Computed values

Task: estimate the DFT (LDA) result for SiTi$_5$ [#65] (remark: doubtful: the average over energy may be far from the value at the Fermi level itself, and can even change the other way).
Answer: electronic density of states near the Fermi level (within about 0.2 eV) 1.268 states/eV per atom

Q: What does DFT-PBEsol give for MgCd4Zn3S8 [P3m1] (+1.6% uniaxial strain along [0001])?
A: The CBM effective mass is 0.15 m_e.

Q: What does HISS give for CuIn$_2$Ni$_3$ [#156]?
A: The electronic density of states near the Fermi level (within about 0.2 eV) is 0.431 states/eV per atom.

Task: estimate the DFT (r2SCAN) result for Ag$_2$CdGa$_2$S$_8$Zn$_3$ [#1] (+3% strain applied along the [010] axis).
Answer: unit-cell parameter a 6.381 angstrom, b-axis lattice constant 6.881 angstrom, lattice parameter c 7.810 angstrom, density 4.455 g/cc, average nearest-neighbor distance 2.343 angstrom and shortest Cd nearest-neighbour distance 2.521 angstrom

Q: What does MACE-MPA-0 (machine-learned potential) give for Pt$_4$Y$_5$ [#12]?
A: The cell volume per atom is 24.5 Å3/atom.

Q: What does rev-vdW-DF2 give for TaPt4S7Se3 [P3m1] (+6.75% shear strain between [1-100] and [0001])?
A: The electronic density of states near the Fermi level (within about 0.4 eV) is 0.252 states/eV per atom, the elastic strain energy is 2.719 meV/atom and the shear stress is -0.164 GPa.

Q: What does rVV10 give for fcc Ar [#225] (remark: doubtful)?
A: The orientationally averaged effective hole mass (harmonic average) is 2.316 m_e.

Q: What does hybrid DFT (HSE06) give for Sc$_2$Se$_2$Te [#71] (+0.5% (001) biaxial strain)?
A: The cell volume per atom is 27.1 Å3/atom.

Q: What does SCAN give for RhAgPtAl5 [P3m1]?
A: The calculated energy gap is 0.00 eV.

Q: What does hybrid DFT (HSE06) give for Al$_2$AsGa$_2$Sb$_3$ [#42]?
A: The calculated lowest direct bandgap is 1.207 eV.

Task: estimate the HSE06+D3 result for Br$_2$GaI [#12].
Answer: calculated lowest direct bandgap 2.992 eV, polycrystalline shear modulus in the Voigt-Reuss-Hill approximation 6.85 GPa, E$_{VRH}$ 17.70 GPa and ν$_{VRH}$ 0.293

Task: estimate the DFT-PBEsol result for CGeSi$_5$Sn [#16] (+1.5% strain applied along the [001] axis).
Answer: cell volume per atom 19.0 Å3/atom

Q: What does DFT-PBEsol give for Al$_4$C$_4$Si [#186] (-2% (0001) biaxial strain)?
A: The calculated lowest direct bandgap is 1.686 eV.
Experiment gives unstrained Al4C4Si (hexagonal wurtzite-type Al4C4Si, P63mc) a smallest direct gap of 3.2 eV (phase modulated spectroscopic ellipsometry).

Task: estimate the DFT-PBEsol result for NbMo8 [I4/mmm] (remark: without LO-TO splitting).
Answer: highest phonon wavenumber at q = 0 (without LO–TO splitting) 270 cm-1

Q: What does PBEsol+D3(BJ)-ATM give for SrGeCl6 [Fm-3m]?
A: The incompressibility is 28 GPa.

Q: What does DFT (LDA) give for Nb$_3$Ta$_4$W [#123] (remark: doubtful: it includes the strain energy of another functional's geometry)?
A: The heat of formation is -0.01 eV per atom.

Q: What does DFT-PBEsol give for CdPbSeTe [P4/nmm] (at 2 GPa)?
A: The refractive index at 193 nm is 1.249 and the k at 193 nm is 1.743.

Q: What does PBE0 give for Cl$_6$MgZn$_2$ [#12] (-2.25% (001) biaxial strain)?
A: The calculated energy gap is 6.69 eV.

Task: estimate the PET-MAD-S 1.6 (machine-learned potential) result for CHf$_3$Mg [#221].
Answer: polycrystalline shear modulus in the Voigt-Reuss-Hill approximation 84.88 GPa, E$_{VRH}$ 206.5 GPa, stiffness matrix element C11 247.9 GPa, stiffness matrix element C12 58.05 GPa, stiffness matrix element C44 78.77 GPa and ν$_{VRH}$ 0.216

Q: What does DFT (r2SCAN) give for C$_5$Nb$_2$Ta$_2$V [#160] (+0.75% (0001) biaxial strain)?
A: The relative change in the (0001) interplanar spacing is -0.556 %.

Q: What does EAM (force field) give for Co2NiPd [P4/nmm]?
A: The cell volume per atom is 12.1 Å3/atom.

Q: What does DFT (r2SCAN) give for BNi$_2$ [#140]?
A: The cell volume per atom is 8.5 Å3/atom.
Measurements on it find a volume of 8.82 Å³/atom (diffraction).

Task: estimate the DFT (r2SCAN) result for C40 VSi2 [P6422].
Answer: calculated energy gap 0.00 eV
Experimentally, it has a band gap of 0 eV (a metal, no gap).

Q: What does DFT (r2SCAN) give for Sr2Sc2O5 [C2/m]?
A: The CBM effective mass is 0.89 m_e.